When Y2Hf2Ru3Ir (I4mm) is calculated with MACE-MPA-0 (machine-learned potential), the bulk modulus is 159 GPa.
When BiSn₂SbS₅ (R3m, No. 160) is calculated with HSE06 (remark: doubtful: it includes the strain energy of another functional's geometry), the formation energy is -0.3 eV/atom.
When ZnIrPt₂ (Cmmm, No. 65) (lattice fixed to that of Pt₂NiZn) is calculated with r2SCAN, the phonon-limited resistivity at 300 K is 9 μΩ cm.
When Al₂CaTe₂Se₂ (Pnc2, No. 30) (lattice fixed to that of SrAl₂Te₂Se₂) is calculated with r2SCAN, the mean distance to the nearest neighbour is 2.588 Å and the mean distance from the Ca site to its 8 nearest neighbours is 3.422 Å.
We ran r2SCAN on In₂ScN₃ (P-3m1, No. 164) ((0001) in-plane biaxial strain of -1.5%, no out-of-plane cell relaxation) and found that its calculated smallest direct gap is 1.765 eV.
We ran HSE06 on Sc₃SeTe₂ (Immm, No. 71) and found that its elastic Debye temperature is 299.9 K.
When PbB₂O₃F₂ (P31m, No. 157) is calculated with r²SCAN+rVV10, the volume is 10 Å³/atom.
We ran HISS+SOC on PbSn₃Co₂ (Fmm2, No. 42) (P = 8 GPa) and found that its density of states within about 0.2 eV of the Fermi level is 0.281 states/eV per atom.
When Ge₆S₂Se₃Te (C2/m, No. 12) is calculated with PBEsol, the mean distance from the Ge site to its 6 nearest neighbours is 2.793 Å.
When BaAu2ZnGa (I-4m2) is calculated with optB86b-vdW, the volume is 23 Å³/atom.
When InAuPtLa (R3m, No. 160) is calculated with AM05, the density of states within about 0.2 eV of the Fermi level is 0.546 states/eV per atom and the mean Fermi velocity is 6.016 10⁵ m/s.
When Ga₂AlN₃ (Imm2, No. 44) is calculated with LDA, the calculated band gap is 2.8 eV. In the lab, Ga2AlN3 (alloy, P63mc) shows a band gap of 4.09 eV (film, photoluminescence peak).
We ran HSE06 on Ru₄Sr₂Si₃Ge (Amm2, No. 38) and found that its density of states within about 0.2 eV of the Fermi level is 0.142 states/eV per atom.
We ran r2SCAN on Sn₈PtCu (C222, No. 21) and found that its formation energy is 0.0 eV/atom.
We ran HSE03+SOC on Pt₅ScS (P4/mmm, No. 123) and found that its volume is 16 Å³/atom.
We ran r2SCAN on Al₅InPAs₅ (Pmm2, No. 25) (P = 8 GPa) and found that its lowest optical phonon at the zone centre (negative if imaginary) is 49.87 cm⁻¹, its mean lattice thermal conductivity at 300 K is 26.60 W/(m K) and its mean lattice thermal conductivity at 300 K with a single isotope of each element is 26.62 W/(m K).
When Hf2VSe4Te2 (P3m1) (on the lattice of Hf2SnSe4Te2) is calculated with rVV10, the mean distance to the nearest neighbour is 2.723 Å and the mean distance from the V site to its 6 nearest neighbours is 2.708 Å.
We ran HSE06 on TiHf₃C₂N₂ (P4/mmm, No. 123) and found that its volume is 11 Å³/atom.
We ran r2SCAN on SrPbCdO2ICl (Cm) (remark: without LO-TO splitting) and found that its highest zone-center phonon frequency is 511 cm-1.
We ran r2SCAN on SrGaAlTe2S2 (Pnc2) and found that its formation energy is -1.2 eV/atom.
We ran LDA on NiIrNa₂ (R3m, No. 160) and found that its density of states within about 0.2 eV of the Fermi level is 0.987 states/eV per atom, its mean Fermi velocity is 1.752 10⁵ m/s, its spin polarisation near the Fermi level is -55.42 % and its largest spin moment on one atom is 0.521 μB.
When InIr₇ (Fm-3m, No. 225) is calculated with vdW-DF-cx, the lowest optical phonon at the zone centre (negative if imaginary) is 79.13 cm⁻¹.
When Mn₈Pd (I4/mmm, No. 139) is calculated with r2SCAN (remark: doubtful: a missing or small moment may come from starting with too little spin, or none; without LO-TO splitting), the highest zone-center phonon frequency is 329 cm-1.
We ran r2SCAN on CaS₃ (Aea2, No. 41) and found that its longest distance from S to its first shell of neighbours is 2.072 Å.